crystal	symmetry	system	experiment	theory	remark	result
chalcopyrite LiInTe₂	I4̄2d	-	-	r2SCAN0	-	E_f -0.88 eV atom⁻¹
vacancy-ordered double perovskite Cs2SnBr6	Fm-3m	on the r2SCAN+rVV10 structure	-	evGW0	-	calculated electronic band gap 3.85 eV
hexagonal Cs₃As	P6₃cm	-	-	DFT-PBEsol	-	E_f -0.31 eV atom⁻¹
K3SmAs2S8	C2/c	-	volume 27.49 Å³/atom (220 K, diffraction)	HSEsol	-	volume per atom 27.5 Å^3/atom
ulexite (NaCaB₅O₆(OH)₆·5H₂O)	-	-	-	DFT-PBEsol	-	compression modulus 43 GPa
tetragonal NiTa₂O₆	P4₂/mnm	on the r2SCAN+D3 structure	-	DFT-HSE06	on the structure from r²SCAN+D3, of the electrons alone, at long wavelengths	refraction index 2.20; n_max − n_min 0.100
CsB3O5	P212121	-	optical gap 7.42 eV (absorption edge)	PBE0	-	calculated E_g^dir 7.85 eV
LiMgVO4	Cmcm	-	volume 10.80 Å³/atom (293 K, diffraction)	B3LYP	-	volume per atom 10.9 Å^3/atom